First-principles data

diamond-structure metallic lead [Fd-3m, No. 227] / rev-vdW-DF2 / calculated band gap 0.0 eV [expt.: Pb (Fm-3m): band gap = 0 eV (a metal, no gap)]
CuGaBr4 [C2/m, No. 12], uniaxial strain ε = -0.5% along [010] / PBE+D3(BJ) (remark: doubtful) / uniaxial stress, positive in tension -0.325 GPa
NbWS4 [P-6m2], -1% biaxial strain in the (0001) plane / GFN1-xTB (tight binding) (remark: without LO-TO splitting) / highest zone-center phonon 440 cm-1
InGa2P3 [Cmc21, No. 36] / DFT (PBE) / longest distance from Ga to its first shell of neighbours 2.415 Å
PbCdSSe [Pmm2, No. 25] / r2SCAN meta-GGA / electron effective mass 0.45 m_e
PbSnHfTiO6 [F-43m] / PET-MAD-S 1.6 (machine-learned potential) / volume 13 Å³/atom
Ga2PSb [P3m1] / DFT (PBE) (remark: without LO-TO splitting) / highest zone-center phonon 325 cm-1
W3Mo [P2/m], +1.5% uniaxial strain along [100] / EAM (force field) / volume 16 Å³/atom